DFT results

Compound  Symmetry  Case  experimental value  Theory  Remark  Result
SiO2  P212121  +2% biaxial strain in the (010) plane, other dimensions held  -  non-SCC DFTB (tight binding)  -  E_strained − E_unstrained 1.489 meV per atom; direction-averaged in-plane stress σ_ip (positive for tension) 0.877 GPa
TlRhSe2  R-3m, No. 166  on the lattice of KRhSe2  -  r²SCAN  -  theoretical electronic band gap 0.00 eV
Ca4AgSnN2  Amm2  -  -  HSE  -  theoretical electronic band gap 0.00 eV
C7H12Cl6N6O6  C2, No. 5  at 1 GPa  -  rVV10  -  theoretical direct band gap 3.734 eV
C8H10O4  P2_1, No. 4  -  -  rVV10  -  theoretical electronic band gap 4.67 eV
strontium lanthanum gallate  I4mm, No. 107  on the lattice of SrLaAlO4  -  TASK  -  electron band mass 0.71 m₀
magnesium molybdate  C2/c, No. 15  -  -  r2SCAN+rVV10  -  incompressibility 63 GPa
C14H20AuF12N2O2  P2/c  -  -  BEEF-vdW  doubtful: it includes the strain energy of another functional's geometry  ΔE_f -0.64 eV/atom
K2CaSnSe4  P2/m, No. 10  -  -  HSE  -  average of the 6 shortest interatomic distances from the Sn site 2.764 angstrom
C8H7BrO2Ru  P-1  at 2 GPa  -  HSEsol  -  theoretical direct band gap 3.704 eV
In5P3As2  C2  -  -  GFN1-xTB (tight binding)  -  V/N 27.1 Å³/atom
BaTeH6  C2, No. 5  -  -  GGA-PBEsol  -  ΔE_f 0.14 eV/atom
CrCl2  P21  -  -  MS0  -  net spin moment 0.00 μ_B/atom
In3Al3As2Sb4  P3m1, No. 156  on the lattice of Ga3Al3As2Sb4  -  r²SCAN  -  G_VRH 27.35 GPa; aggregate Young's modulus Y (VRH) 73.88 GPa; C11 121.8 GPa; C12 67.66 GPa; C13 52.97 GPa
tin dioxide  -  2D sheet  -  PET-OMAD-S (machine-learned potential)  -  in-plane ⟨Y_2D⟩ 119.9 N/m
PbAs  C2/m, No. 12  -  -  r2SCAN+rVV10  -  V/N 30.0 Å³/atom
Ga3AlTeSe3  P3m1  -  -  rev-vdW-DF2  -  V/N 26.4 Å³/atom
ZrTaSTe3  P3m1, No. 156  -  -  rVV10  -  incompressibility 34 GPa
As2TeSeBr2  P1  -  -  LDA  doubtful: it includes the strain energy of another functional's geometry  energy per atom referenced to the Pm-ordered phase with 46% unlike pairs 86.28 meV per atom
ordered MgSn0.5Si0.5N2  I-4, No. 82  -  -  GGA-PBEsol  -  static dielectric constant 9.4
YZn2Ga6  P6/mmm  on the lattice of YAl2Ga6  -  GGA-PBEsol  -  mean nearest-neighbour distance 2.681 angstrom; average of the 14 shortest interatomic distances from the Zn site 3.014 angstrom
MoCo2B4  Immm, No. 71  -  a = 3.013, b = 3.072, c = 12.524 Å (single crystal, 293 K, single-crystal X-ray diffraction, on the paper's own axes)  GGA-PBEsol  -  density 7.607 g/cm^3; mean nearest-neighbour distance 1.922 angstrom; lattice parameter a 3.004 angstrom; b 3.027 angstrom; c lattice constant 12.34 angstrom; average of the 7 shortest interatomic distances from the Co site 2.109 angstrom
W5Te8  C2/m, No. 12  -  -  GGA-PBEsol  -  ΔE_f 0.14 eV/atom
Bi2Ge2O7  Fd-3m, No. 227  +2.4% uniaxial strain along [001], other dimensions held  -  HSE  -  mean nearest-neighbour distance 2.017 angstrom; min. O–1NN distance 1.933 angstrom; largest O–ligand distance in the first coordination shell 2.213 angstrom